First-principles data

Within PBE, cubic Al1 La1 O6 Sn1 Ti1 (F-43m) (-1.2% [001] uniaxial strain) (remark: doubtful) is found to have a mh* (harmonic average over directions) of 0.625 m_0.
rock-salt yttrium monosulphide (at 4.5 GPa) was studied in r2SCAN, where its electronic density of states near the Fermi level (within about 0.2 eV) equals 0.400 states/eV per atom and its average electron speed at the Fermi level equals 9.716 10⁵ m/s.
tetragonal Cd1 Hf2 (I4/mmm) was studied in r2SCAN, where its electronic density of states near the Fermi level (within about 0.2 eV) equals 0.548 states/eV per atom and its average electron speed at the Fermi level equals 3.844 10⁵ m/s.
Within PET-OMat-S (machine-learned potential), orthorhombic Co1 Fe2 Ni4 Pt1 (Pmmm) (remark: without LO-TO splitting) is found to have a highest phonon wavenumber at q = 0 (without LO–TO splitting) of 262 1/cm.
Within SevenNet-0 (machine-learned potential), tetragonal Co12 Mo1 Nb3 (P4/mmm) is found to have a mean atomic volume of 12.1 Å³/atom.
trigonal C4 Cs4 Cu1 Rh1 (P-3m1) was studied in PBEsol, where its a equals 5.634 Å, its unit-cell parameter c equals 10.13 Å, its crystallographic density Dx equals 4.449 g cm⁻³, its mean NN distance equals 2.210 Å, its min. C–1NN distance equals 1.281 Å and its longest C bond length in the first coordination shell equals 1.281 Å.
CsCl-type MgPd was studied in PBEsol, where its electronic density of states near the Fermi level (within about 0.2 eV) equals 0.428 states/eV per atom.
tetragonal platinous oxide was studied in r2SCAN, where its theoretical energy gap equals 0.00 eV. When PtO (phase not stated) is measured, the band gap is 1.3 eV (anodic passive film on the metal).
Pb2HfZrO6 (P4/mmm) was studied in r2SCAN (remark: doubtful), where its conduction-band effective mass equals 0.29 m_0.
WMoSe4 (P-6m2) (-0.75% uniaxial strain along [0001]) was studied in PBE+D3(BJ), where its theoretical Eg (direct) equals 1.320 eV. When unstrained WMoSe4 (alloy, P63/mmc) is measured, the smallest direct gap is 1.56 eV (optical absorption at room temperature).
Within rSCAN, orthorhombic Nb1 O4 V1 (Cmmm) (remark: not the ground state) is found to have a max. atomic spin moment ms of 1.521 Bohr magnetons.
HfTi3O8 (Cmmm) (-1.5% biaxial strain in the (010) plane) was studied in CHGNet 0.3.0 (machine-learned potential), where its mean atomic volume equals 10.9 Å³/atom.
Within PBE, trigonal lanthanum yttriate (P3m1) (+2.4% biaxial strain in (0001), no Poisson relaxation) is found to have a conduction-band effective mass of 1.00 m_0.
Rb3Na2Br5 (I4/mmm) (at 8 GPa) was studied in SevenNet-l3i5 (machine-learned potential), where its mean atomic volume equals 27.8 Å³/atom.
Within PBE, tetragonal C1 Ge1 Mo2 (P-4m2) is found to have a crystallographic density Dx of 7.121 g cm⁻³, a mean NN distance of 2.134 Å, an a of 3.083 Å, a unit-cell parameter c of 6.786 Å and a mean bond length between the Mo site and its 2 nearest neighbours of 1.950 Å.
Within PBE, tetragonal Al1 As2 Ga2 P1 (I-4m2) (biaxially strained by +1% in the (001) plane) (remark: without LO-TO splitting) is found to have a highest phonon wavenumber at q = 0 (without LO–TO splitting) of 371 1/cm.
Within rev-vdW-DF2, trigonal Hf3 Se2 Ta1 Te6 (P3m1) is found to have an E_f of -0.68 eV per atom.
tetragonal Mo1 O9 Re2 (P4/mmm) (biaxially strained by -2% in the (100) plane) was studied in PBEsol (remark: doubtful), where its electronic density of states near the Fermi level (within about 0.4 eV) equals 0.157 states/eV per atom and its E(ε) − E(0) equals 24.89 meV per atom.
YSc3InN5 (I4mm) was studied in PBEsol, where its E_f equals -1.51 eV per atom.
monoclinic Co2 In1 Sb1 (P21) (+1.5% [001] uniaxial strain) was studied in LDA (remark: doubtful: the average over energy may be far from the value at the Fermi level itself, and can even change the other way), where its electronic density of states near the Fermi level (within about 0.2 eV) equals 0.629 states/eV per atom.
V5C2N3 (R-3m) (at 8 GPa) was studied in LDA, where its electronic density of states near the Fermi level (within about 0.2 eV) equals 0.595 states/eV per atom.
Within PBEsol+D3(BJ), monoclinic ordered In0.5Ga0.5As (Cm) (ordered Cm structure with 56% unlike-atom pairs) (remark: doubtful: it includes the strain energy of another functional's geometry) is found to have an E_f of -0.18 eV per atom.
Within PBEsol, orthorhombic O3 Pb1 Rb2 (Cmcm) (keeping the Cs2PbO3 lattice) is found to have a mean NN distance of 2.373 Å and a mean bond length between the Rb site and its 5 nearest neighbours of 3.061 Å.
Within GW (G0W0 from PBE), gallium monophosphide (biaxially strained by +2% in the (110) plane) is found to have a theoretical Eg (direct) of 2.330 eV. In experiments on unstrained GaP (zincblende, F-43m), the smallest direct gap is 2.78 eV (300 K).
Within r2SCAN, NiCu2 (Fm-3m) (on the lattice of NiPt2) (remark: without LO-TO splitting) is found to have a highest phonon wavenumber at q = 0 (without LO–TO splitting) of 188 1/cm.
A 2D sheet of Mo1 Se1 Te1 (uniaxial Δa/a0 = -1.5%, with a the shortest lattice vector) was studied in LAK (remark: doubtful), where its VBM depth below vacuum equals 4.73 eV.
CoNi2 (P-3m1) (+4.5% shear strain between [1-100] and [0001]) was studied in r2SCAN, where its magnetic moment equals 1.07 μB per atom.
monoclinic Hg1 Se3 Si1 (Cm) (at 1.5 GPa) was studied in rVV10, where its mean atomic volume equals 25.1 Å³/atom.
Within revPBE+D3(BJ), Ga2TeSe (P-6m2) is found to have a theoretical energy gap of 0.17 eV. Experimentally, GaTe0.5Se0.5 (alloy, monoclinic, C2/m) has a band gap of 1.8 eV (nanostructure, photoluminescence).
Within HSE06@PBE, ZrSi2O6 (C222) is found to have a theoretical Eg (direct) of 7.006 eV.
Within LDA (VWN), WCu (P4/nmm) is found to have an electronic density of states near the Fermi level (within about 0.2 eV) of 0.558 states/eV per atom and an average electron speed at the Fermi level of 4.160 10⁵ m/s.
Within revTPSS, monoclinic Al1 Cu2 Pt1 (P2/m) is found to have a mean atomic volume of 13.0 Å³/atom.